With GGA-PBEsol, we obtain for tetragonal FeCuN in #129 (under 4 GPa pressure) (remark: without LO-TO splitting) a highest zone-center phonon of 521 cm-1.

With HSE, we obtain for tetragonal Y2BiO2 in #139 (remark: without LO-TO splitting) a highest zone-center phonon of 540 cm-1.

With r²SCAN, we obtain for Sn7SSe5Te in R3m (remark: without LO-TO splitting) a highest zone-center phonon of 207 cm-1.

Calculations on tetragonal PbTe2 in #140 with r²SCAN (remark: without LO-TO splitting) yield a highest zone-center phonon of 180 cm-1.

Calculations on GaAl4N5 in Imm2 with GGA-PBEsol (remark: without LO-TO splitting) yield a highest zone-center phonon of 776 cm-1.

With GFN1-xTB (tight binding), we obtain for 3R-NbS2 in #160 (-1% (0001) biaxial strain) (remark: doubtful: it relaxed to a cell whose proportions differ from the given one's by over 8%; without LO-TO splitting) a highest zone-center phonon of 351 cm-1. In the lab, unstrained NbS2 (3-layer polytype, R3m) shows a highest zone-centre phonon of 450 cm⁻¹ (Raman spectroscopy).

With GGA-PBEsol, we obtain for monoclinic MgZn4Se3Te2 in #8 (remark: without LO-TO splitting) a highest zone-center phonon of 291 cm-1.

Calculations on Hf2ZrTa3Ti6 in Cmmm (on the lattice of Hf2ZrTa3Mn6) with r²SCAN (remark: without LO-TO splitting) yield a highest zone-center phonon of 279 cm-1.

With r²SCAN, we obtain for A15 W (+1.5% (001) biaxial strain) (remark: without LO-TO splitting) a highest zone-center phonon of 247 cm-1.

Calculations on orthorhombic BaCa in #65 with LDA (remark: without LO-TO splitting) yield a highest zone-center phonon of 132 cm-1.

With HSE, we obtain for trigonal GeSi4C4Sn in #156 (remark: without LO-TO splitting) a highest zone-center phonon of 881 cm-1.

Calculations on tetragonal TiMoPd in #129 with HSE (remark: without LO-TO splitting) yield a highest zone-center phonon of 294 cm-1.

With r2SCAN+D3(BJ), we obtain for trigonal In2Ga2STe3 in #156 (+3% biaxial (0001) strain at constant perpendicular cell length) (remark: without LO-TO splitting) a highest zone-center phonon of 275 cm-1.

Calculations on Cs2TeI4 in I4/mmm with r²SCAN (remark: without LO-TO splitting) yield a highest zone-center phonon of 125 cm-1.

With HSE, we obtain for tetragonal SrCuSeF in #129 (under uniaxial strain of -2% in the [110] direction) (remark: without LO-TO splitting) a highest zone-center phonon of 310 cm-1.

With r²SCAN, we obtain for tetragonal NbW4 in #87 (remark: without LO-TO splitting) a highest zone-center phonon of 261 cm-1.

Calculations on Heusler Co2MnSb (under 1.5 GPa pressure) with HSE (remark: without LO-TO splitting) yield a highest zone-center phonon of 241 cm-1.

With HISS+SOC, we obtain for MgZr3 in P-6m2 (remark: without LO-TO splitting) a highest zone-center phonon of 231 cm-1.

With PET-OMat-S (machine-learned potential), we obtain for orthorhombic La4CuIn3 in #25 (under uniaxial strain of -0.5% in the [010] direction) (remark: without LO-TO splitting) a highest zone-center phonon of 148 cm-1.

With GGA-PBEsol, we obtain for orthorhombic InGa2AlSb4 in #38 (remark: without LO-TO splitting) a highest zone-center phonon of 309 cm-1.

With GGA-PBEsol, we obtain for rhombohedral K2InBiCl6 in #146 (+3.38% [11-20]/[0001] shear strain) (remark: without LO-TO splitting) a highest zone-center phonon of 238 cm-1.

Calculations on Mo6IrCu in Pm-3 with MACE-MPA-0 (machine-learned potential) (remark: without LO-TO splitting) yield a highest zone-center phonon of 176 cm-1.

Calculations on cubic Mg2LuAg in #216 with PET-OMAD-S (machine-learned potential) (remark: without LO-TO splitting) yield a highest zone-center phonon of 243 cm-1.

Calculations on monoclinic In3Ga3Sb2P4 in #8 with r²SCAN (remark: without LO-TO splitting) yield a highest zone-center phonon of 343 cm-1.

With PET-OMAD-S (machine-learned potential), we obtain for CaMg5As4 in P-3m1 (remark: without LO-TO splitting) a highest zone-center phonon of 281 cm-1.

Calculations on tetragonal Y2SbO2 in #139 with r²SCAN (remark: without LO-TO splitting) yield a highest zone-center phonon of 546 cm-1.

Calculations on tetragonal MgAg2SiSe4 in #121 (under uniaxial strain of +1.5% in the [001] direction) with PET-MAD-S 1.6 (machine-learned potential) (remark: without LO-TO splitting) yield a highest zone-center phonon of 411 cm-1.

Calculations on Be3Hg2SSe4 in R3m with PET-OMAD-S (machine-learned potential) (remark: without LO-TO splitting) yield a highest zone-center phonon of 599 cm-1.

With SevenNet-l3i5 (machine-learned potential), we obtain for YNi2Cu4 in I4/mmm (remark: without LO-TO splitting) a highest zone-center phonon of 277 cm-1.

Calculations on orthorhombic Sr2CdO3 in #71 with GGA-PBEsol (remark: without LO-TO splitting) yield a highest zone-center phonon of 623 cm-1.

Calculations on Hf2SnN in R-3m with PET-MAD-S 1.6 (machine-learned potential) (remark: without LO-TO splitting) yield a highest zone-center phonon of 512 cm-1.

With Stillinger-Weber (force field), we obtain for monoclinic Zn4SeS2Te in #8 (under uniaxial strain of +2.4% in the [100] direction) (remark: without LO-TO splitting) a highest zone-center phonon of 428 cm-1.